With WC, we obtain for hexagonal Co$_{6}$ZrGe$_{6}$ (space group P6/mmm) a density of states within about 0.4 eV of the Fermi energy of 0.766 states/eV per atom.

Calculations on rhombohedral Ti$_{2}$CrMnO$_{6}$ (space group R3) with vdW-DF2 (remark: doubtful: it includes the strain energy of another functional's geometry) yield an enthalpy of formation of -2.8 eV atom⁻¹.

Calculations on trigonal Al$_{2}$Te$_{3}$ (space group P$\bar{3}$m1) (-2.4% strain applied along the [11$\bar{2}$0] axis) with PBE+D3(BJ) yield an average transverse strain of 0.885 %.

Calculations on hexagonal CrMoS$_{4}$ (space group P$\bar{6}$m2) ((0001)-plane biaxial strain: +2.4%) with SevenNet-0+D3(BJ) (machine-learned potential) (remark: without LO-TO splitting) yield an ω$_{max}$(Γ) of 419 1/cm.

With DFT-PBEsol, we obtain for Heusler LiPd2Ge (space group Fm-3m) a K$_{0}$ of 142 GPa.

Calculations on tetragonal Pb$_{2}$CdMgO$_{4}$ (space group P4mm) with LDA (VWN) yield a computed direct band gap of 1.504 eV.

Calculations on hexagonal Na$_{6}$SbBi (space group P$\bar{6}$m2) with DFT-PBE yield a computed band gap of 0.0 eV.

With MACE-MPA-0 (machine-learned potential), we obtain for LiTiCo6C2 (space group P4/mmm) an enthalpy of formation of -0.1 eV atom⁻¹.

Calculations on B31 NiSi with DFT-PBEsol yield a lattice constant a of 5.146 angstrom, a cell length b of 3.321 angstrom, a lattice parameter c of 5.560 angstrom, a ρ of 6.065 g/cm^3 and an average nearest-neighbor distance of 2.269 angstrom. Experimentally, it has a = 5.173, b = 3.338, c = 5.605 Å (diffraction, on the paper's own axes) and a density of 5.92 g/cm³ (orthorhombic, theoretical density).

Calculations on rhombohedral ordered AlP$_{0.5}$As$_{0.5}$ (space group R3m) with DFT-PBEsol yield a Hill-averaged shear modulus G$_{H}$ of 42.51 GPa, an E$_{VRH}$ of 108.2 GPa, an elastic modulus C$_{11}$ of 144.2 GPa, an elastic modulus C$_{12}$ of 51.19 GPa and an elastic modulus C$_{13}$ of 42.19 GPa.

Calculations on Hf2S3Se (space group P3m1) with HSEsol yield a computed band gap of 1.1 eV.

Calculations on InGaTe2 (space group P63mc) with PET-OMAD-S+D3(BJ) (machine-learned potential) yield an enthalpy of formation of -0.2 eV atom⁻¹.

Calculations on tetragonal Zr$_{3}$GeO$_{8}$ (space group I$\bar{4}$2m) with HSE06@PBE yield a computed direct band gap of 6.251 eV.

With PBE+U, we obtain for orthorhombic Fe$_{2}$Na$_{3}$O$_{4}$ (space group Cmcm) a net magnetic moment μ of 0.1 μ_B/atom.

Calculations on CaF2-type CoSi$_{2}$ ((001)-plane biaxial strain: -4.5%) with AM05 yield a volume of 12 Å³/atom. Experimentally, unstrained CoSi2 (Fm-3m) has a volume of 12.87 Å³/atom (diffraction).

Calculations on rocksalt VN (space group Fm$\bar{3}$m) with DFT-PBEsol (remark: without LO-TO splitting) yield an ω$_{max}$(Γ) of 391 1/cm.

Calculations on trigonal HfSSe (space group P3m1) (+2% (0001) biaxial strain, out-of-plane dimension fixed) with HSE06@PBE yield a computed band gap of 1.6 eV.

Calculations on O3-RhNaO$_{2}$ with DFT-r2SCAN (remark: doubtful) yield a harmonic mean of the directional hole effective masses of 4.279 mₑ.

With MACE-MPA-0 (machine-learned potential), we obtain for tetragonal TiScLa$_{2}$O$_{6}$ (space group P4/mmm) a K$_{0}$ of 181 GPa.

With DFT-PBEsol, we obtain for tetragonal MoReO$_{6}$ (space group P4mm) (+1% strain applied along the [100] axis) a density of states within about 0.2 eV of the Fermi energy of 0.165 states/eV per atom, an energy difference ΔE with respect to the unstrained lattice of 0.865 meV per atom and an axial stress under uniaxial loading (tensile positive) of 2.154 GPa.

Calculations on monoclinic Pt$_{3}$IrSi$_{4}$ (space group Pm) with DFT-PBE yield a lattice constant a of 5.546 angstrom, a cell length b of 3.617 angstrom, a lattice parameter c of 6.023 angstrom, a ρ of 12.23 g/cm^3, an average nearest-neighbor distance of 2.426 angstrom and a β (conventional cell) of 90.36 °.

Calculations on trigonal AlGaInAs$_{3}$ (space group P3m1) ((0001)-plane biaxial strain: -1.5%) with DFT-PBE yield an energy difference ΔE with respect to the unstrained lattice of 5.087 meV per atom and a mean in-plane stress σ$_{∥}$ (positive = tensile) of -2.089 GPa.

With DFT-PBE, we obtain for tetragonal TaScBa$_{2}$O$_{6}$ (space group P4/mmm) (+1.5% (110) biaxial strain, out-of-plane dimension fixed) an average nearest-neighbor distance of 2.207 angstrom, a shortest O–neighbor distance in the first coordination shell of 1.974 angstrom and a d$_{max}$ from O to its first coordination shell of 2.085 angstrom.

With DFT-PBEsol, we obtain for monoclinic CuRuCo$_{6}$Ta$_{4}$ (space group Cm) a ρ of 13.51 g/cm^3, an average nearest-neighbor distance of 2.464 angstrom, a lattice constant a of 8.351 angstrom, a cell length b of 4.762 angstrom, a lattice parameter c of 7.681 angstrom and a β (conventional cell) of 91.04 °.